BiFe3Ta3Sb2 [P3m1] | DFT (PBEsol) | atomic volume: 17.3 A^3/atom
Sr2SnWO6 [P21] | r2SCAN meta-GGA | atomic volume: 14.8 A^3/atom
Fe10Ni7O24 [P-1] | r2SCAN meta-GGA | atomic volume: 10.2 A^3/atom
OsTiBiO6 [Pna2_1] | HSE06 hybrid DFT | atomic volume: 12.1 A^3/atom
W5SrGe3 [Pmma] | r2SCAN meta-GGA | atomic volume: 18.8 A^3/atom
Mn3NiCu2 [P42/mmc] | r2SCAN meta-GGA | atomic volume: 12.5 A^3/atom
Au2PtHfSr [P2_1/m] | r2SCAN meta-GGA | atomic volume: 22.3 A^3/atom
ScYSe3 [Pnma] | r2SCAN meta-GGA | atomic volume: 24.3 A^3/atom
CuSeO3 [P-1] | r2SCAN+rVV10 | atomic volume: 13.0 A^3/atom [observed: CuSeO3 (P21/c): volume = 13.36 Å³/atom (diffraction)]
Li4ZrO5 [C2/m] | r2SCAN+rVV10 | atomic volume: 9.3 A^3/atom
IrY2Se5 [R-3m] | r2SCAN+rVV10 | atomic volume: 25.4 A^3/atom
TcZrBN [Cmcm] | r2SCAN meta-GGA | atomic volume: 10.9 A^3/atom